Crystal; Space group; Case; Method; Cell volume per atom [Å^3/atom]; experimental value
cubic perovskite BaLiF3; -; -; MS2; 12.7; -
A15 Ta3Au; Pm-3n; +1.5% biaxial strain in the (110) plane; EAM (force field); 19.2; unstrained Ta3Au (Pm-3n): volume 17.78 Å³/atom (diffraction)
Bi3Sb; Cm; +0.75% uniaxial strain along [100]; optB88-vdW; 37.3; -
AlGa7Sb3As5; Cm; -; DFT-PBEsol; 24.9; -
Ge2ZrHfO6; Pmm2; -; LAK; 14.2; -
Sr2TiSnO6; I4/m; at 2 GPa; SevenNet-0 (machine-learned potential); 12.8; -
Ac3Si; P63/mmc; -; PET-OMat-S (machine-learned potential); 34.2; -
InTe; Fm-3m; -; MACE-MPA-0 (machine-learned potential); 31.2; volume 29.22 Å³/atom (diffraction)
NiPt2Co; P3m1; -; DFT-PBEsol; 13.1; -
ZnPtLi2; P4/mmm; -; SevenNet-l3i5 (machine-learned potential); 14.5; -
SnNCl; P3m1; -1% uniaxial strain along [1-100]; PBE+D3(BJ); 18.5; -
Al10Cu2Co2Ir; P4mm; -; PET-OMAD-S (machine-learned potential); 15.5; -
Ga3PAs2; P3m1; -; DFT-PBEsol; 21.8; -
SnTi2SrS6; P4/mmm; at 4 GPa; DFT-PBEsol; 19.8; -
Cu2Rb2Cl3Br3; Cm; -1% uniaxial strain along [100]; DFT-PBEsol; 25.6; -
NbTaK2O6; Fm-3m; -; DFT-PBE; 13.0; -